Calculated properties

NbCrN2 (P4/mmm) (spins ferromagnetic) was studied in AM05, where its total magnetic moment per atom equals 0.57 Bohr magnetons per atom. LiC (Immm) (-2.25% biaxial strain in the (100) plane, other dimensions held) was studied in PBEsol, where its electron effective mass m* equals 0.55 m0. CrCuSr2F10 (P-1) was studied in PBE+U, where its average volume per atom equals 16.7 Å³ per atom. Within r2SCAN, D03-ordered AlFe3 (at 2.5 GPa) (remark: doubtful) is found to have an average volume per atom of 11.8 Å³ per atom. Within SevenNet-l3i5 (machine-learned potential), SnSi5C4Ge2 (Cm) (+2.25% biaxial strain in the (010) plane) is found to have an E(ε) − E(0) of 10.66 meV per atom and a ⟨σ∥⟩ (tension positive) of 5.130 GPa. AgAsO3 (R3m) was studied in PBEsol (remark: doubtful: the cell is unstable against strain in DFT), where its elastic stiffness coefficient c11 equals 23.23 GPa, its elastic stiffness coefficient c12 equals 68.44 GPa, its elastic stiffness coefficient c13 equals -1.77 GPa, its elastic stiffness coefficient c33 equals 27.17 GPa and its elastic stiffness coefficient c44 equals -76.29 GPa. Within AM05, Zn3MgO4 (I-42m) (+1.2% biaxial strain in the (001) plane) is found to have an E(ε) − E(0) of 1.119 meV per atom and a ⟨σ∥⟩ (tension positive) of 1.053 GPa. ZnMgSiGeO6 (R3) (+3% biaxial strain in the (0001) plane) was studied in PBEsol (remark: doubtful), where its hole conductivity effective mass (directional harmonic mean) equals 3.008 m0. Ge2Sc2Te5 (P-3m1) was studied in PET-OMat-S (machine-learned potential), where its elastic stiffness coefficient c44 equals 9.35 GPa. Zn3HgSe2Te2 (Pmm2) (+1.5% uniaxial strain along [100]) was studied in PET-MAD-S 1.6+D3(BJ) (machine-learned potential) (remark: without LO-TO splitting), where its ω_max(Γ) equals 213 cm^-1. Within AM05, NbLi2Se2 (Fmm2) (remark: doubtful: it includes the strain energy of another functional's geometry) is found to have a total energy minus that of the P-4m2 configuration in which 67% of pairs are unlike of -81.97 meV per atom. NiAs-type MoN (P6_3/mmc) (+1.5% biaxial strain in the (0001) plane) was studied in PBE, where its average volume per atom equals 10.3 Å³ per atom. In experiments on unstrained MoN (P63mc), the volume is 10.01 Å³/atom (diffraction). Within PBEsol, Ni2Fe2N (Cmmm) is found to have a N(E) within ~0.2 eV of EF of 1.036 states/eV per atom, a spin polarization around the Fermi energy of -43.41 % and a largest single-site spin moment (m_max) of 2.140 μB. Ni3CaCs4F12 (R-3m) was studied in PBE+U, where its ΔEf equals -2.92 eV/atom. MgSb (Pbca) was studied in LDA, where its crystal density equals 4.440 g/cm³, its average nearest-neighbour interatomic distance equals 2.803 Å, its a equals 6.216 Å, its lattice parameter b equals 8.396 Å, its unit-cell edge length c equals 8.375 Å and its ⟨dNN⟩ (Mg site, 5-fold coordination) equals 2.923 Å. Ni2Pt2GeSi3 (Pm) was studied in PBEsol, where its ΔEf equals -0.58 eV/atom. Within PET-OMat-S (machine-learned potential), Ni3PtSiGe3 (Pm) is found to have a bulk modulus of 139 GPa. NaScRu2O6 (I-42m) was studied in r2SCAN, where its average volume per atom equals 11.0 Å³ per atom. Within PET-MAD-S 1.6 (machine-learned potential), GaInPAs (R3m) (-1.2% biaxial strain in the (0001) plane) is found to have an E(ε) − E(0) of 2.959 meV per atom and a ⟨σ∥⟩ (tension positive) of -1.647 GPa. Within PBE, Ga3AlN4 (P3m1) (-1% uniaxial strain along [0001]) is found to have a lowest Γ-point phonon frequency excluding acoustic modes (imaginary reported as negative) of 109.1 cm^-1, an average ε∞ of 5.500, a directionally averaged long-wavelength refractive index of 2.345 and a ne − no of 0.023. Within r2SCAN, CoNiAl2 (P21) (-2% uniaxial strain along [100]) is found to have an a of 4.474 Å, a lattice parameter b of 4.586 Å, a unit-cell edge length c of 4.596 Å, a crystal density of 6.044 g/cm³, an average nearest-neighbour interatomic distance of 2.368 Å and a shortest bond length from Al to its first coordination sphere of 2.352 Å. Ag2Mg3Li3 (Amm2) (+2% biaxial strain in the (001) plane) was studied in PBEsol, where its average volume per atom equals 18.5 Å³ per atom. Al5C3P (P63mc) was studied in PET-MAD-S 1.6 (machine-learned potential), where its isotropic shear modulus μ (Hill approximation) equals 75.54 GPa, its isotropic Young's modulus in the Voigt–Reuss–Hill (VRH) scheme equals 189.8 GPa, its elastic stiffness coefficient c11 equals 222.9 GPa, its elastic stiffness coefficient c12 equals 90.56 GPa, its elastic stiffness coefficient c13 equals 55.49 GPa and its elastic stiffness coefficient c33 equals 327.1 GPa. Si5CGe4 (R3m) (+3% biaxial strain in the (0001) plane, other dimensions held) was studied in PBEsol, where its N(E) within ~0.2 eV of EF equals 0.076 states/eV per atom, its E(ε) − E(0) equals 21.02 meV per atom and its ⟨σ∥⟩ (tension positive) equals 5.607 GPa. Within PBE, ZnGaInO4 (R3m) (+3% uniaxial strain along [0001], other dimensions held) is found to have an electron effective mass m* of 0.18 m0. Measurements on unstrained ZnGaInO4 (R-3m) find an electron mass of 0.2 m_e (Seebeck coefficient against carrier density). Within SevenNet-0 (machine-learned potential), Te (Pm-3m) is found to have a bulk modulus of 49 GPa. As measured, Te (P3121) has a bulk modulus of 23 GPa (298 K). purple plague (AuAl2) (Fm-3m) (+1.6% uniaxial strain along [001], other dimensions held) was studied in PBEsol, where its lowest Γ-point phonon frequency excluding acoustic modes (imaginary reported as negative) equals 221.4 cm^-1. ZnSnO2 (P4mm) was studied in PBE+D3(BJ) (remark: doubtful), where its hole conductivity effective mass (directional harmonic mean) equals 1.007 m0. AlP (P-6m2) (at 2 GPa) was studied in GFN1-xTB (tight binding), where its average volume per atom equals 17.7 Å³ per atom. InBN2 (P-6m2) was studied in rev-vdW-DF2, where its ΔEf equals 0.96 eV/atom. Within PBEsol, Pt8GeSi7 (Pm) is found to have a N(E) within ~0.4 eV of EF of 0.250 states/eV per atom. Ba3Zr2O7 (I4/mmm) was studied in r2SCAN, where its ΔEf equals -3.48 eV/atom.